Calculated properties

When Be2HgZnTe4 (space group Cm, #8) is calculated with r²SCAN, the volume per atom is 27 Å³ per atom.

We ran r²SCAN on Vac_Sr^{×} in SrSe2 (space group C2/c, #15) (24-site supercell) and found that its average nearest-neighbor outward relaxation at the defect site is 0.003 Å and its displacement d_max of the most displaced host atom is 0.121 Å.

When Rh_Co in Hf3Co2Cu3 (space group P31m, #157) (1 out of 6) is calculated with GGA-PBEsol, the ΔE_sub is -0.5 eV.

When the (010) surface of SrAgCrTe3 (space group P21/m) (8.4 Å film) is calculated with TASK, the ionization potential is 4.5 eV.

When a Pt3Te8(0001) slab (space group R-3, #148) (film thickness 10.8 Å) is calculated with r²SCAN, the DOS near EF (about ±0.2 eV) is 0.406 states/eV per atom.

When Si_As in PtPd5As (space group P4/mmm, #123) (1 out of 4) is calculated with HSE, the ΔE_sub is -0.9 eV.

When O_i^{×} in Pt5Ag3 (space group Cm, #8) (Pt-rich limit, 32-atom supercell) is calculated with HSE (remark: doubtful: it includes the strain energy of another functional's geometry), the energy of formation is 1.4 eV.

We ran GGA-PBEsol on Hf_Mo (next to 1 Mo, 3 Ta and 4 W) in Ta2W3Mo4 (space group P-3m1, #164) (1 out of 16) and found that its a-axis lattice constant is 4.479 Å, its unit-cell edge length c is 8.279 Å, its mean distance between the dopant and its 8 nearest neighbours is 2.788 Å and its relative change in mean atomic volume is 0.758 %.

When Li2BaCd2SiGe (space group C2/m) is calculated with PET-OMat-S (machine-learned potential), the E_f is -0.4 eV/atom.

We ran GGA-PBEsol on a (101) thin film of LaSc5Zn4 (roughly 10 angstroms thick, using the ordered phase's crystallographic axes, outermost scandium atoms replaced by zirconium) and found that its DOS near EF (about ±0.2 eV) is 1.302 states/eV per atom.

When bulk PbVO3Cl (Pnma) is measured, the band gap is 2.25 eV (powder, diffuse reflectance). When the (001) surface of PbVO3Cl (space group Pnma) (10.7 Å film) is calculated with r²SCAN, the calculated band gap Eg is 2.1 eV.

When Ga4Al4AsPSb6 (space group Cm) is calculated with GGA-PBEsol, the E_f is -0.1 eV/atom.

When Co4Cu3NiP4 (space group I-42m, #121) is calculated with vdW-DF2, the DOS near EF (about ±0.4 eV) is 0.528 states/eV per atom.

We ran BLYP on the (100) surface of YScTe (space group P4/nmm) (12.6 Å film) (remark: doubtful: it includes the strain energy of another functional's geometry) and found that its γ_surf is 0.5 J/m2.

When P_S (site 4 of 4) in W3MoS4Se2Te2 (space group P3m1, #156) (1 out of 16) is calculated with r2SCAN+D3(BJ), the ΔE_sub is 1.5 eV.

When Zn_Ga (site 4 of 5) in In3Ga5P7As (space group Pmm2, #25) (1 out of 10) is calculated with r2SCAN+rVV10, the ΔE_sub is 0.8 eV.

When Vac_Ti^{×} (14-fold site) in Ti3Mo2Co (space group P4/mmm, #123) (24-site supercell, all Δμ = 0 relative to the elemental phases) is calculated with GGA-PBEsol, the energy of formation is 3.6 eV.

We ran HSE on Ga_Al in TiMo2Al (space group F-43m, #216) (1 out of 16) and found that its ΔE_sub is 0.1 eV.

We ran SevenNet-0 (machine-learned potential) on Mg2SeTe (space group P3m1, #156) and found that its volume per atom is 30 Å³ per atom.

We ran r²SCAN on a TiFeP(001) slab (space group Pnma, #62) (film thickness 10.1 Å) (remark: doubtful) and found that its DOS near EF (about ±0.2 eV) is 0.550 states/eV per atom, its spin polarization around the Fermi energy is -5.94 % and its maximum local spin moment is 2.616 μB.

When Ru_Ir in TiIrAl5 (space group P4/mmm, #123) (1 out of 4) is calculated with GGA-PBEsol, the DOS near EF (about ±0.4 eV) is 0.431 states/eV per atom.

When a Heusler ScCu2Al(110) slab (film thickness 8.7 Å) is calculated with rVV10, the calculated band gap Eg is 0.0 eV.

When a sheet of alpha-TiCl3 (space group R-3) (1 layer) is calculated with r2SCAN+D3(BJ) (remark: doubtful: the run may have ended in a false, metastable or unconverged electronic or spin state), the E_vac − EF is 5.4 eV.

When a neutral Zn vacancy in MgLaZnIn2 (space group I-4m2) (25-atom cell, from the pure elements) is calculated with GGA-PBEsol, the energy of formation is 1.3 eV.